orthorhombic ZnAu₂Ba₂ (Immm) by r2SCAN+D3(BJ)-ATM => volume per atom 29.3 Å^3/atom
1T-SnSe₂ (P3̄m1), at 2 GPa by rVV10 => volume per atom 25.7 Å^3/atom; vs measured: SnSe2 (P-3m1) at ambient pressure: volume 25.64 Å³/atom (diffraction)
triclinic Cu₂BaGeS₃Se (P1), +2% biaxial strain in the (100) plane by DFT-r2SCAN => volume per atom 23.6 Å^3/atom
tetragonal Ge₃Si₅ (P4̄m2), +2.4% biaxial strain in the (110) plane by DFT-r2SCAN => volume per atom 21.6 Å^3/atom
monoclinic AgYSr₂Se₄ (P2/m), at 8 GPa by vdW-DF-cx => volume per atom 24.0 Å^3/atom
rock-salt LaO (Fm-3m), +1.5% biaxial strain in the (001) plane by DFT-PBEsol => volume per atom 16.9 Å^3/atom
ScInO3 (Pmn21) by DFT-r2SCAN => volume per atom 11.1 Å^3/atom
trigonal BiSrKBr₆ (P312) by DFT-PBEsol => volume per atom 38.6 Å^3/atom
Cd4Zn2Se2TeS3 (P1) by DFT-PBEsol => volume per atom 25.2 Å^3/atom
tetragonal Rb₂SeBr₄ (I4/mmm), +1% biaxial strain in the (110) plane by DFT-PBEsol => volume per atom 37.6 Å^3/atom
RbPtO6I (P312) by SevenNet-0 (machine-learned potential) => volume per atom 17.3 Å^3/atom
triclinic Sn₂Cu₄S₂Te₃Se (P1) by MACE-MPA-0 (machine-learned potential) => volume per atom 25.4 Å^3/atom